- Au3Si (space group Fm-3m): PET-OMat-S (machine-learned potential) formation energy 0.15 eV per atom
- HfTi (space group R-3m): DFT-PBEsol formation energy 0.12 eV per atom
- CaBaTi2O6 (space group P4/mmm): SevenNet-l3i5+D3(BJ) (machine-learned potential) formation energy -3.17 eV per atom
- Sc2Se3 (space group R-3m): r2SCAN+rVV10 (remark: doubtful: it includes the strain energy of another functional's geometry) formation energy -1.91 eV per atom
- Cs4HfGeCl12 (space group R-3m): DFT-PBEsol formation energy -1.81 eV per atom
- CsCl-type AlRu: RPBE formation energy -0.63 eV per atom [experiment: formation enthalpy = -124 kJ/mol (give or take 0.017, by direct synthesis calorimetry)]
- SiGe (space group I-4m2): PW91 formation energy 0.02 eV per atom
- Sn4PtTe10 (space group P-3m1): rev-vdW-DF2 formation energy -0.18 eV per atom
- SnSi3Se8 (space group P-4): PET-MAD-S 1.6 (machine-learned potential) formation energy -0.48 eV per atom
- InAlBN3 (space group Cmcm): r2SCAN+rVV10 (remark: doubtful: it includes the strain energy of another functional's geometry) formation energy -0.53 eV per atom
- La2ZrN2S2 (space group P-6m2): vdW-DF-cx (remark: doubtful: it includes the strain energy of another functional's geometry) formation energy -1.66 eV per atom
- ScGa2AlN4 (space group P-42m): DFT-PBE formation energy -0.89 eV per atom